First-principles data

## Na2CaMgF6 (space group R3, rhombohedral)
r2SCAN0 results
volume: 12.9 Å³/atom

## ZrTa2Os2Ir (space group Imma, orthorhombic)
r2SCAN meta-GGA results
volume: 16.5 Å³/atom

## Y2Fe2Br (space group P6_3/mmc, hexagonal)
r2SCAN meta-GGA results
volume: 21.7 Å³/atom

## LiTiVF6 (space group C2/c)
r2SCAN meta-GGA results
volume: 11.2 Å³/atom

## Ca3ScSb3 (space group R3c, rhombohedral)
r2SCAN+rVV10 results
volume: 28.1 Å³/atom

## Nb4Co4Si7 (space group I4/mmm, tetragonal)
r2SCAN meta-GGA results
volume: 12.9 Å³/atom

## iron monoboride (FeB) (space group Cmcm, orthorhombic)
DFT-LDA results
volume: 7.4 Å³/atom
observed: FeB (Pnma): volume = 8.23 Å³/atom (300 K, diffraction)

## RbAuS3 (space group C2/m, monoclinic)
r2SCAN+rVV10 results
volume: 28.6 Å³/atom

## Be2MnF6 (space group I4/mmm, tetragonal)
r2SCAN+U results
volume: 23.5 Å³/atom

## AgScS2 (space group P1, triclinic), NM calculation
r2SCAN meta-GGA results
volume: 20.8 Å³/atom

## CsCu2AuF8 (space group C2/m)
r2SCAN meta-GGA results
volume: 15.0 Å³/atom

## RbCuBr3 (space group Pbcn, orthorhombic)
r2SCAN meta-GGA results
volume: 30.5 Å³/atom

## TiVO4 (space group I-4m2, tetragonal)
r2SCAN meta-GGA results
volume: 11.2 Å³/atom

## K4LiIO6 (space group C2/m, monoclinic)
DFT (PBE) results
volume: 16.3 Å³/atom
observed: K4LiIO6 (Pbca): volume = 15.27 Å³/atom (diffraction)

## Li3FeSiO5 (space group P1, triclinic)
r2SCAN+U results
volume: 8.0 Å³/atom

## SiHTe (space group P6_4, hexagonal)
r2SCAN meta-GGA results
volume: 32.4 Å³/atom